Cu3TaS2Te2 (Cmm2), -3% uniaxial strain along [010]
functional: r2SCAN meta-GGA
average volume per atom: 23.1 A^3/atom

D022 VNi3 (I4/mmm), -1.5% biaxial strain in the (001) plane
functional: HSE06 hybrid DFT
electronic density of states near the Fermi level (within about 0.2 eV): 0.366 states/eV per atom
average vF: 4.492 10⁵ m/s
energy difference ΔE with respect to the unstrained lattice: 5.585 meV atom⁻¹
mean in-plane normal stress in the tension-positive convention: -5.756 GPa

HgZn3S2Te2 (R3m)
functional: rev-vdW-DF2
average volume per atom: 25.7 A^3/atom

AlIn3Sb2As2 (R3m, #160)
functional: r2SCAN meta-GGA
calculated energy band gap: 0.00 eV

AlAgGeSe4 (I-4, #82)
functional: PET-OMat-S (machine-learned potential)
remark: without LO-TO splitting
ω_max(Γ): 347 cm-1

full-Heusler GaCo2Fe, +1.5% strain applied along the [111] axis
functional: DFT (PBEsol)
average volume per atom: 11.3 A^3/atom
experiment: unstrained GaCo2Fe (Fm-3m): volume 11.80 Å³/atom (diffraction)

GaAlZr8 (P4/m, #83)
functional: HSE06 hybrid DFT
average volume per atom: 21.6 A^3/atom

Ca3Zn2Ga (P4/mmm), -1% biaxial strain in the (100) plane
functional: WC
electronic density of states near the Fermi level (within about 0.2 eV): 0.509 states/eV per atom
energy difference ΔE with respect to the unstrained lattice: 1.028 meV atom⁻¹
mean in-plane normal stress in the tension-positive convention: -0.604 GPa

ZnLiKTe2 (I-4m2, #119)
functional: DFT (PBEsol)
electron effective mass: 0.16 m0

AlScYN3 (P3m1, #156), +1.6% strain applied along the [1-100] axis
functional: r2SCAN meta-GGA
a: 3.227 Å
lattice constant c: 7.746 Å
D_calc: 4.878 g/cc
mean nearest-neighbor separation: 2.210 Å
shortest center-to-vertex distance in the Al coordination polyhedron: 2.133 Å
d_max from Al to its first coordination shell: 2.231 Å

Ni2STe (P-4m2, #115)
functional: r2SCAN meta-GGA
remark: without LO-TO splitting
ω_max(Γ): 410 cm-1

SnGeP2 (I-42d, #122)
functional: DFT (PBEsol)
average volume per atom: 21.6 A^3/atom